Simulation summary

## monoclinic ordered Hf0.5Ti0.5O2 (1 0 0) (C2/m), 10.0 Å thick layer
PBEsol results
ionization energy: 6.0 eV

## InGaNAs (P3m1), (11-20) surface, 7.4 Å film
RPBE+D3 results
ionization energy: 4.5 eV

## cubic Cs2NaScF6 (1 1 0) (Fm-3m), 9.1 Å thick layer
PBE results
ionization energy: 7.4 eV

## orthorhombic Li2AgAlN2 (1 0 0) (Pmn21), 9.7 Å thick layer
PBE results
remark: doubtful: the cells may differ in a second way, such as a distortion that only some of them made, so their differences needn't come from the stated change
ionization energy: 2.8 eV

## rhombohedral WSTe (R3m), free-standing 2D crystal, layer count 1
PBE+D3(BJ) results
remark: doubtful
ionization energy: 4.4 eV

## zinc-blende gallium phosphide (1 1 0), 7.7 Å thick layer
HSE06@PBE results
ionization energy: 5.8 eV
expt.: ionisation energy = 6.01 eV ((110) face)

## wurtzite AlN (P63mc), (10-10) surface, 8.1 Å film
r2SCAN results
ionization energy: 5.8 eV
expt.: AlN (P63mc): ionisation energy = 9.5 eV (air-exposed epitaxial film, unchanged after sputter and anneal, synchrotron ARUPS)

## B1 lithium bromide (0 0 1), 13.8 Å thick layer
PBE results
ionization energy: 6.6 eV